Calculated properties

Calculations on YGaGe2 [P4/mmm] with HSE06 yield an elastic constant C33 of 121.3 GPa, an elastic constant C44 of 41.55 GPa, a Poisson's ratio (Hill average) of 0.298, a longitudinal speed of sound in a polycrystal of 4.391 km/s, a transverse speed of sound in a polycrystal of 2.355 km/s and an elastic Debye temperature of 290.1 K. With PET-OMat-S+D3(BJ) (machine-learned potential), we obtain for CdI2-type SiS₂ [P3̄m1, trigonal] (+0.5% strain applied along the [112̄0] axis) a lowest optical phonon at the zone centre (negative if imaginary) of 228.3 cm⁻¹. Calculations on orthorhombic WP₂ (+2% (100) biaxial strain) with r2SCAN yield a lattice constant a of 3.145 Å, a lattice constant b of 11.40 Å, a lattice constant c of 5.090 Å, a density of 8.947 g/cm³, a mean distance to the nearest neighbour of 2.291 Å and a shortest distance from P to its first shell of neighbours of 2.187 Å. Experimentally, WP2 (beta, orthorhombic, Cmc21) has a = 3.165, c = 4.973 Å (Cmc21 setting, on the paper's own axes). Experimentally, unstrained WP2 (MoP2 type, Cmc21) has a density of 9.17 g/cm³. With r2SCAN, we obtain for tetragonal K₃CsH₄ [I4/mmm, tetragonal] a lowest optical phonon at the zone centre (negative if imaginary) of 54.96 cm⁻¹, a mean electronic relative permittivity of 2.672, a long-wavelength refractive index (mean over directions) of 1.635 and a birefringence (extraordinary less ordinary index) of -0.008.